PBE+D3(BJ) gives SnSSe in P3m1 (-1.6% isotropic strain within the (0001) plane) a strain energy E_s of 5.592 meV atom⁻¹ and a half-trace of the in-plane stress tensor (compression negative) of -2.286 GPa.
GGA-PBE predicts that L11 PtAg in R-3m (remark: doubtful: it includes the strain energy of another functional's geometry) has a ΔE (vs. P63/mmc phase) of -8.52 meV atom⁻¹.
HSE06@PBE predicts that Hf3ZrO8 in Amm2 has a calculated energy band gap of 6.39 eV.
PBE+D3 gives Si8C7Ge in Pm (remark: doubtful: it includes the strain energy of another functional's geometry) an E_form of -0.02 eV/atom.
GGA-PBE predicts that a 2D sheet of MoSeTe (biaxial strain ε_∥ = +2%) has a calculated energy band gap of 1.22 eV.
rev-vdW-DF2 predicts that ZnGeN2 in P-6m2 has an electronic DOS in a window of about ±0.2 eV centered on the Fermi energy of 0.398 states/eV per atom and a ⟨v_F⟩ of 3.316 10⁵ m/s.
PET-OMat-S (machine-learned potential) predicts that Co5Cu in P-62m (ε_[1-100] = +2.4%, uniaxial) has a strain energy E_s of 3.878 meV atom⁻¹ and a uniaxial stress (+ tensile, − compressive) of 4.403 GPa.
GGA-PBEsol gives Pd2TeSe3 in P2_1 (ε_[001] = +1%, uniaxial) a mean atomic volume of 20.5 Å3/atom.
PET-OMat-S (machine-learned potential) predicts that Pb3Ge2Te5 in R-3m (-2% isotropic strain within the (10-10) plane) has a mean atomic volume of 31.3 Å3/atom.
PET-OMAD-S (machine-learned potential) gives CoB in Pnma (+2% uniaxial strain along [100]) a mean atomic volume of 7.6 Å3/atom. In experiments on unstrained CoB (Pnma), the volume is 7.86 Å³/atom (diffraction).
DFT-LDA gives TaOTe in Cmmm a calculated energy band gap of 0.00 eV.
GGA-PBE predicts that Mg4Ir10CoNiB4 in P4/m (-3.6% isotropic strain within the (001) plane) has an electronic DOS in a window of about ±0.4 eV centered on the Fermi energy of 0.620 states/eV per atom, a spin polarisation in the vicinity of the Fermi level of -9.15 % and a largest on-site spin moment of 1.523 Bohr magnetons.